Calculated properties

We ran r2SCAN on ScCd3 (P63/mmc) and found that its volume is 21.1 Å3/atom. In experiments on ScCd3 (P63/mmc), the volume is 21.05 Å³/atom (diffraction).